DFT results

1. Ru3WNbV (P4mm, no. 99), (001) in-plane biaxial strain of -1.6%: DFT-r2SCAN volume 14.5 Å³/atom
2. AuGaTe2 (I-42d): PET-MAD-S 1.6 (machine-learned potential) volume 30.0 Å³/atom
3. Au3Ta (P-6m2, no. 187): DFT (LDA) volume 16.6 Å³/atom
4. BiVTi2Zr4 (Amm2, no. 38): MACE-MPA-0 (machine-learned potential) volume 20.6 Å³/atom
5. GaPdCaGe (R3m, no. 160): PET-MAD-S 1.6 (machine-learned potential) volume 20.7 Å³/atom
6. Rb2SiH6 (Fm-3m, no. 225), (111) in-plane biaxial strain of -3%: PET-OMAD-S (machine-learned potential) volume 13.7 Å³/atom
7. Al2CuInO4 (P-6m2, no. 187): PET-MAD-S 1.6 (machine-learned potential) volume 10.9 Å³/atom
8. TlPbGeO3F (P-6m2), at 5 GPa: PET-OMAD-S (machine-learned potential) volume 17.9 Å³/atom
9. AgC2N3 (Pnma): DFT-r2SCAN volume 14.6 Å³/atom [measured: volume 14.53 Å³/atom (diffraction)]
10. ordered NiGe0.5Si0.5 (P21/m, no. 11), (001) in-plane biaxial strain of +2%: PET-OMAD-S (machine-learned potential) volume 12.7 Å³/atom
11. ordered Cd0.125Zn0.875 (Fm-3m, no. 225): DFT-PBEsol volume 15.2 Å³/atom
12. ordered Pt3In0.5Al0.5 (P4/mmm, no. 123): WC volume 15.3 Å³/atom
13. CuAgPdS4 (Imma, no. 74), under 3 GPa: DFT-PBEsol volume 17.4 Å³/atom
14. ordered Ag3Al0.5In1.5 (Cm, no. 8): DFT-r2SCAN volume 19.0 Å³/atom
15. FeSi2 (Cmce): MACE-MPA-0 (machine-learned potential) volume 12.6 Å³/atom [measured: volume 12.54 Å³/atom (diffraction)]
16. MnFePd2Ni4 (P4/mmm), +1% biaxial strain in the (001) plane: DFT-PBEsol volume 12.0 Å³/atom
17. Pt3CoLa2Ge4 (P-4m2, no. 115), antiferromagnetic order between adjacent (110) planes: DFT-PBEsol volume 18.6 Å³/atom
18. Al2In4P5As (P3m1, no. 156): DFT-HSE06 volume 24.3 Å³/atom
19. ZrSnS2Se2 (P-3m1): HSE06+D3 volume 24.8 Å³/atom
20. Zr7Mg (Immm, no. 71): DFT-PBEsol volume 22.4 Å³/atom
21. β-gallium(III) selenide (Cc, no. 9), [010] axis strained uniaxially by +0.5%: DFT-r2SCAN volume 25.2 Å³/atom [measured: unstrained Ga2Se3 (Cc): volume 24.56 Å³/atom (diffraction)]
22. Ga3Se2S (P3m1, no. 156): r2SCAN+D3(BJ) volume 23.4 Å³/atom
23. Ga5PAs4 (Imm2), +3% biaxial strain in the (001) plane: DFT-PBEsol volume 22.8 Å³/atom
24. PdTa2S6 (C2/m, no. 12): rVV10 volume 20.0 Å³/atom [measured: volume 19.25 Å³/atom (diffraction)]
25. PtZr3S6Se2 (P3m1, no. 156): r2SCAN+rVV10 volume 22.9 Å³/atom
26. Pd5Ti3 (P4/mmm, no. 123), [100] axis strained uniaxially by +2.4%: PET-OMat-S (machine-learned potential) volume 15.7 Å³/atom
27. Nb8Ti (I4/mmm), -2.4% biaxial strain in the (100) plane: DFT-PBEsol volume 17.0 Å³/atom
28. Al4IrRh3 (P4/mmm, no. 123), under 10 GPa: LAK volume 13.0 Å³/atom
29. C10H6Se2 (P-1, no. 2): rVV10 volume 11.6 Å³/atom [measured: volume 12.25 Å³/atom (298 K, diffraction)]
30. Ga2Co4FeMn (R3m, no. 160), (11-20) in-plane biaxial strain of +3.6%: DFT-PBEsol volume 11.7 Å³/atom
31. antifluorite dimagnesium carbide, [111] axis strained uniaxially by -1%: PET-OMat-S (machine-learned potential) volume 13.5 Å³/atom
32. CdCu2GeS2Te2 (Fmm2, no. 42), [001] axis strained uniaxially by +0.75%: DFT-PBEsol volume 23.5 Å³/atom